formula	symmetry	case	method	result	measured
ThSi2-type YSi2	I41/amd	-	r2SCAN	lattice constant a 3.990 Å; lattice constant c 14.46 Å	a = 4.04, c = 13.42 Å (alpha-ThSi2 type)
tetragonal La-Y-Bi compound LaYBi(100) surface	P4/nmm	6.9 Å thin film	PBEsol	average DOS within approximately ±0.2 eV of the Fermi level 1.785 states/eV per atom	-
Pt2GeSi2	P21/m	(010) surface, 3.6 Å film	PBEsol	work function Φ 4.8 eV	-
SrNiO3	Pnma	(001) surface, 8.0 Å film	HSE06	average DOS within approximately ±0.2 eV of the Fermi level 0.095 states/eV per atom; spin polarization P close to the Fermi level 100 %; maximum spin magnetic moment on a single atom 0.910 μ_B	-
Ti4MoAl3	P4/mmm	Pb substituting for Al (site 2 of 3), 1 in 12	HSE06	average DOS within approximately ±0.4 eV of the Fermi level 0.569 states/eV per atom	-
Cd2Hg3STe4	Cm	(010) surface, 4.5 Å film	optPBE-vdW	EA 4.0 eV	-
triclinic Ag2 Ga2 I1 Mg2 Se5	P1	closely spaced dopants	PET-OMat-S (machine-learned potential)	pair interaction energy E_int (negative values indicate attraction) -0.428 eV	-
14H-PbI2	P3m1	sheet, 2 layers	TASK	calculated min. direct gap 3.899 eV	PbI2 (R-3m): band gap 2.8 eV (film, 2 layers, scanning tunnelling spectroscopy)